Calculated properties

When lithium chromium oxide in Fd-3m is calculated with PBE+U, the volume is 9.0 A^3/atom. Experimentally, LiCrO2 (R-3m) has a volume of 8.76 Å³/atom (diffraction).
We ran r2SCAN+rVV10 on OsScPb2O6 in C2/m and found that its volume is 12.9 A^3/atom.
When HgSrSiSe4 in Ama2 is calculated with r2SCAN+rVV10, the volume is 27.2 A^3/atom.
We ran r2SCAN meta-GGA on Be2Cu2Co in I4/mmm and found that its volume is 9.5 A^3/atom.
We ran r2SCAN meta-GGA on AuLi3C4 in C2/m and found that its volume is 14.0 A^3/atom.
When FeNiTe2 in P-3m1 is calculated with r2SCAN meta-GGA, the volume is 20.2 A^3/atom.
When TaHf2LaO8 in P2 is calculated with r2SCAN meta-GGA, the volume is 13.0 A^3/atom.
We ran optB86b-vdW on AgBiP2Se6 in R3 and found that its volume is 25.5 A^3/atom. When AgBiP2Se6 (R-3) is measured, the volume is 25.30 Å³/atom (293 K, diffraction).
We ran r2SCAN meta-GGA on ZnNa2S2 in P-4m2 and found that its volume is 19.4 A^3/atom.
We ran r2SCAN meta-GGA on Al2CdLa in Cmcm and found that its volume is 24.0 A^3/atom.
We ran DFT (PBE) on TiOSe in Pmmn and found that its volume is 19.1 A^3/atom.
When Mn7Ir6 in I4/mmm is calculated with r2SCAN meta-GGA, the volume is 13.7 A^3/atom.
When Ca4NiPt4Ag in Pmmm (no spin) is calculated with r2SCAN meta-GGA, the volume is 20.8 A^3/atom.
When cesium hydrogen sulfate in P21 is calculated with r2SCAN meta-GGA, the volume is 16.4 A^3/atom. When CsHSO4 (P21/c) is measured, the volume is 16.34 Å³/atom (diffraction).
We ran r2SCAN+rVV10 on tantalum pentabromide in C2/m and found that its volume is 31.2 A^3/atom.
When Rb2BrF in R-3m is calculated with r2SCAN+rVV10, the volume is 29.6 A^3/atom.
When PdRu5Th2C2 in P4/mmm (non-spin-polarized) is calculated with r2SCAN+rVV10, the volume is 15.0 A^3/atom.
When V3K2Cs3F11 in C2/m is calculated with r2SCAN+U, the volume is 18.3 A^3/atom.
We ran r2SCAN meta-GGA on K2Ca2CuO8C2 in Cmce and found that its volume is 12.4 A^3/atom.
We ran r2SCAN meta-GGA on RuNa2F6 in P-31m and found that its volume is 13.1 A^3/atom.
When Hf2SrBaN4 in P4mm is calculated with r2SCAN+rVV10, the volume is 17.1 A^3/atom.
When HgRb3CsAs2 in P-3m1 is calculated with r2SCAN+rVV10, the volume is 43.3 A^3/atom.
When C20Sb3O2F5 in P1 is calculated with r2SCAN+rVV10, the volume is 11.9 A^3/atom.
We ran r2SCAN meta-GGA on Pt2CeB in P6222 and found that its volume is 17.3 A^3/atom. In the lab, Pt2CeB (P6222) shows a volume of 17.15 Å³/atom (diffraction).
When Bi2NiTi4 in I4/mcm is calculated with r2SCAN meta-GGA, the volume is 19.4 A^3/atom.
We ran r2SCAN meta-GGA on CsCuZnS2 in Cmme and found that its volume is 24.8 A^3/atom.
When Li7N2F in R-3m is calculated with r2SCAN meta-GGA, the volume is 10.3 A^3/atom.
We ran r2SCAN+rVV10 on TlFeAs in P4/nmm and found that its volume is 21.9 A^3/atom.
We ran DFT (PBE) on TiCs4Se4 in P42/nmc and found that its volume is 43.0 A^3/atom.
We ran r2SCAN+rVV10 on Au3TaS4 in R3 and found that its volume is 22.8 A^3/atom.
When Ti6PdSb in Pm-3 is calculated with r2SCAN meta-GGA, the volume is 16.8 A^3/atom.
When SnNi3SiP in Cmc21 is calculated with r2SCAN meta-GGA, the volume is 13.7 A^3/atom.